Computed values

Compound & Symmetry & System & experimental value & Method & Result \\
\hline
Ra$_{2}$AsI & #166 & ε = -3% along [11$\bar{2}$0], all other strain components zero & - & HSE06 & computed smallest direct gap 1.806 eV \\
Be$_{2}$CuGaTe$_{4}$ & #121 & - & - & GGA-PBEsol & computed smallest direct gap 1.365 eV \\
CdZnSe2 & P63mc & on the lattice of HgZnSe2 & unstrained CdZnSe2 (alloy, F-43m): band gap = 2.1 eV (experimental value quoted from Adachi's 2009 compilation) & HISS & computed smallest direct gap 2.066 eV \\
Cd$_{4}$MgS$_{4}$Se & #160 & ε$_{biax}$ = +2.4% in the (11$\bar{2}$0) plane, all other strains zero & - & rev-vdW-DF2 & computed smallest direct gap 0.599 eV \\
Ga$_{7}$PSb$_{6}$ & #119 & - & - & r²SCAN & computed smallest direct gap 0.415 eV \\
Mg$_{2}$Cd$_{3}$S$_{3}$Te$_{2}$ & #160 & under uniaxial strain of +0.8% in the [11$\bar{2}$0] direction & - & HSE06 & computed smallest direct gap 1.020 eV; energy relative to the unstrained cell 0.270 meV/atom; uniaxial stress, positive in tension 0.382 GPa \\
BiAsTe$_{3}$ & #11 & - & - & optB86b-vdW & computed smallest direct gap 0.755 eV \\
CuC$_{2}$NH$_{2}$Br & #2 & +2.4% equibiaxial strain in (010) & - & rev-vdW-DF2 & computed smallest direct gap 1.062 eV \\
Al$_{4}$P$_{2}$AsSb & #160 & - & - & r2SCAN+D4 & computed smallest direct gap 1.181 eV \\
CsAgTe & #194 & - & - & WC & computed smallest direct gap 0.446 eV \\
Ba$_{2}$HfS$_{4}$ & #139 & - & - & optPBE-vdW & computed smallest direct gap 1.070 eV \\
GeO$_{2}$ & #46 & under uniaxial strain of -1% in the [100] direction & unstrained GeO2 (rutile, P42/mnm): band gap = 4.68 eV & GGA-PBEsol & computed smallest direct gap 3.791 eV \\
BaAg2SiSe4 & I-42m & - & - & HSE06 & computed smallest direct gap 1.974 eV; hole mass (harmonic mean over directions) 0.423 m_e \\
RbLuS$_{2}$ & #194 & - & - & SOGGA & computed smallest direct gap 2.875 eV \\
GeSi$_{3}$ & #156 & -1.2% equibiaxial strain in (0001) & - & LAK & computed smallest direct gap 1.502 eV \\
Rb$_{2}$CsKAg$_{4}$Se$_{4}$ & #12 & lattice fixed to that of Rb$_{2}$CsKAg$_{4}$Te$_{4}$ & - & HSE06 & computed smallest direct gap 0.926 eV \\